* GeMg₂O₄ (Fd3̄m, No. 227), biaxial ε_∥ = -2%, (001) plane: DFT-r2SCAN (remark: without LO-TO splitting) highest zone-center phonon frequency 795 cm-1; vs experiment: unstrained GeMg2O4 (Fd-3m): highest zone-centre phonon = 777 cm⁻¹ (powder, Raman)
* CSiTa₂ (P6₃/mmc, No. 194): SevenNet-0 (machine-learned potential) (remark: without LO-TO splitting) highest zone-center phonon frequency 567 cm-1
* ZrNi2P2 (I4/mmm): MACE-MPA-0 (machine-learned potential) (remark: without LO-TO splitting) highest zone-center phonon frequency 418 cm-1
* BeZn3SeTe3 (Amm2): DFT-r2SCAN (remark: without LO-TO splitting) highest zone-center phonon frequency 458 cm-1
* Ga₃Ge₃S₂Sb₃Se (P31m, No. 157), -1% strain applied along the [112̄0] axis: r2SCAN+D3(BJ) (remark: without LO-TO splitting) highest zone-center phonon frequency 304 cm-1
* barium strontium copper oxide Ba₂SrCu₃O₆ (C2/m, No. 12): PET-OMAD-S (machine-learned potential) (remark: without LO-TO splitting) highest zone-center phonon frequency 454 cm-1
* lead cadmium tin selenide Pb₄CdSnSe₆ (P3̄m1, No. 164): PET-MAD-S 1.6 (machine-learned potential) (remark: without LO-TO splitting) highest zone-center phonon frequency 165 cm-1
* D022 Pt₃V (I4/mmm, No. 139), +1.5% strain applied along the [110] axis: DFT-HSE06 (remark: without LO-TO splitting) highest zone-center phonon frequency 212 cm-1